Calculated properties

With r2SCAN+rVV10, we obtain for Nb4S9 (space group P3m1) an enthalpy of formation of -1.03 eV/atom.
Calculations on Sc2W5B7 (space group Cmcm) with DFT (r2SCAN) yield an enthalpy of formation of -0.54 eV/atom.
With r2SCAN+rVV10, we obtain for hafnium zirconium selenide (HfZr2Se2) (space group I4/mmm) an enthalpy of formation of -1.21 eV/atom.
Calculations on Ge2Ir4O3 (space group P-1) with DFT (r2SCAN) yield an enthalpy of formation of -0.62 eV/atom.
With DFT (r2SCAN), we obtain for Heusler-type trimanganese silicide an enthalpy of formation of -0.20 eV/atom. As measured, it has a formation enthalpy of -103 kJ/mol (298 K).
With hybrid DFT (HSE06), we obtain for tungsten molybdenum oxide (WMoO6) (space group P-43m) an enthalpy of formation of -1.99 eV/atom.
With DFT (r2SCAN), we obtain for barium bismuthate (space group P-1) an enthalpy of formation of -1.95 eV/atom.
With r2SCAN+rVV10, we obtain for potassium copper aluminum fluoride (K2CuAlF6) (space group I4/mmm) an enthalpy of formation of -3.06 eV/atom.
Calculations on Ruddlesden-Popper strontium orthotitanate (space group I4/mmm) with hybrid DFT (HSE06) yield an enthalpy of formation of -3.16 eV/atom. As measured, Sr2TiO4 (I4/mmm) has a formation enthalpy of -2287.4 kJ/mol (298 K).
With r2SCAN+rVV10, we obtain for GaRh4GeAs2 (space group Pm) an enthalpy of formation of -0.60 eV/atom.
With DFT (r2SCAN), we obtain for hafnium tin nitride (Hf4Sn2N3) (space group C2/m) an enthalpy of formation of -1.27 eV/atom.
Calculations on cerium yttrium oxide (Ce2Y2O7) (space group Fd-3m) with r2SCAN+rVV10 yield an enthalpy of formation of -3.69 eV/atom.
Calculations on Mg2TeSe (space group Pmmn) with r2SCAN+rVV10 yield an enthalpy of formation of -1.20 eV/atom.
With DFT (r2SCAN), we obtain for Ba8Al10O41B12 (space group P-1) an enthalpy of formation of -3.08 eV/atom.
With r2SCAN+rVV10, we obtain for thallium titanium sulfide (Tl4TiS4) (space group P2_1/c) an enthalpy of formation of -0.83 eV/atom.
With DFT (r2SCAN), we obtain for scandium cobalt germanide (Sc2CoGe6) (space group Amm2) an enthalpy of formation of -0.37 eV/atom.
Calculations on Ba8Ti6O21 (space group P4/nmm) with r2SCAN+U+rVV10 yield an enthalpy of formation of -3.31 eV/atom.
With DFT (r2SCAN), we obtain for the Li-Mg-Ni-Al compound LiMgNi3Al2 (space group I4mm) an enthalpy of formation of -0.40 eV/atom.
With hybrid DFT (HSE06), we obtain for Mg2AsN3 (space group Cmc21) an enthalpy of formation of -0.54 eV/atom.
With DFT (r2SCAN), we obtain for nickel rhodium phosphide (Ni2RhP) (space group Cmcm) an enthalpy of formation of -0.48 eV/atom.
With DFT (r2SCAN), we obtain for actinium indium aluminum oxide (Ac2InAlO6) (space group R-3) an enthalpy of formation of -3.16 eV/atom.
With DFT (r2SCAN), we obtain for strontium aluminum silicide (SrAl47Si16) (space group I4/mmm) an enthalpy of formation of 0.17 eV/atom.
With DFT (r2SCAN), we obtain for C14 Mg2Y (space group P6_3/mmc) an enthalpy of formation of -0.11 eV/atom. In experiments on it, the formation enthalpy is -36.01 kJ/mol (calorimetry).
With DFT (r2SCAN), we obtain for BaCaNi3Ge2 (space group Pmma) an enthalpy of formation of -0.45 eV/atom.